Simulation summary

Ni2Rh7 (space group No. 162) by HSE06 → volume per atom 13.3 Å³ per atom
Co3PtB2 (space group No. 42) by SOGGA (remark: doubtful: it includes the strain energy of another functional's geometry) → ΔH_f -0.21 eV per atom
Ba3NiNb2O9 (space group P-3m1), -2.25% uniaxial strain along [11-20], other dimensions held by HSE06 → magnetic moment 0.13 μB/atom [expt.: unstrained Ba3NiNb2O9 (P-3m1): saturation moment per atom 0.1467 μB (polycrystal, in a saturating field, 1.4 K, high-field DC magnetization)]
Mn3STe2 (space group No. 156), using the Zn3STe2 cell parameters by MS1 → magnetic moment 2.47 μB/atom
VTaB4 (space group No. 51) by r2SCAN → crystal density 8.950 g/cm3, average nearest-neighbour interatomic distance 1.941 Å, lattice parameter a 3.050 Å, b 3.177 Å, c-axis lattice parameter 10.54 Å, average distance from the Ta site to its 12 nearest neighbors 2.389 Å
NiMn2Fe3 (space group No. 12), at 9 GPa by AM05 → magnetic moment 0.07 μB/atom
WTiO5 (space group No. 26), [100] axis strained uniaxially by -0.75% by vdW-DF2 (remark: doubtful) → hole effective mass (harmonic mean over directions) 1.829 m_e
Mo2As2P (space group Imm2), Imm2 order with 10% unlike pairs by HSE06 (remark: doubtful: it includes the strain energy of another functional's geometry) → ΔH_f -0.34 eV per atom
Hg2SiS4 (space group I-42m) by r2SCAN+D4 → volume per atom 24.4 Å³ per atom
Cd2MgS2Se (space group No. 107) by vdW-DF3-opt2 → calculated electronic band gap 0.00 eV
cubic ZnTe, +2.25% shear deformation between [110] and [001] by r2SCAN → CBM effective mass 0.11 m_e [expt.: unstrained ZnTe (F-43m): electron mass 0.13 m_e]
BaCsP (space group No. 216) by SCAN → volume per atom 42.0 Å³ per atom
In3Gd3Si (space group No. 44) by mBEEF (remark: doubtful: it includes the strain energy of another functional's geometry) → ΔH_f -0.50 eV per atom
NbLiO3 (space group No. 12) by PBEsol → crystal density 4.147 g/cm3, average nearest-neighbour interatomic distance 1.890 Å, lattice parameter a 9.294 Å, b 8.322 Å, c-axis lattice parameter 6.125 Å, angle between the a and c axes of the conventional cell 91.81 deg [expt.: NbLiO3 (R3c): density 4.6 g/cm³]
Hf3Ti3CoSeS (space group P-6), -1.6% biaxial strain in the (0001) plane by HSE06 → N(E) within ~0.2 eV of E_F 0.413 states/eV per atom, mean in-plane stress σ_∥ (positive = tensile) -4.233 GPa
FeCo2B (space group Pnma) by MACE-MPA-0 (machine-learned potential) → volume per atom 9.6 Å³ per atom
MoO3 (space group No. 63) by rVV10 → lattice parameter a 3.790 Å, c-axis lattice parameter 3.766 Å, crystal density 4.651 g/cm3, average nearest-neighbour interatomic distance 1.811 Å [expt.: MoO3 (orthorhombic, Pnma): density 4.6 g/cm³]
ordered Zr0.25Ti0.75O2 (space group No. 6), [010] axis strained uniaxially by +1.2% by r2SCAN → volume per atom 12.2 Å³ per atom
chalcopyrite InAgS2, -1.5% strain along [110], no Poisson relaxation by r2SCAN → CBM effective mass 0.13 m_e
HfZr2Mg3 (space group I4/mmm) by optB88-vdW → N(E) within ~0.4 eV of E_F 0.758 states/eV per atom
C15 Co2Y by PBEsol+DMFT → largest long-lived d-shell local moment in the paramagnetic state 0.338 μ_B, largest instantaneous d-shell magnetic moment 1.484 μ_B, m*/m_band 1.615
ScLuO3 (space group No. 160), using the GaScO3 cell parameters by PBEsol → CBM effective mass 0.78 m_e
C5H3Cl2HgI2Bi (space group C2/c) by LDA → hole effective mass (harmonic mean over directions) 2.575 m_e
Zr8C4O (space group No. 115), +0.5% (001) biaxial strain by r2SCAN-L → N(E) within ~0.4 eV of E_F 0.522 states/eV per atom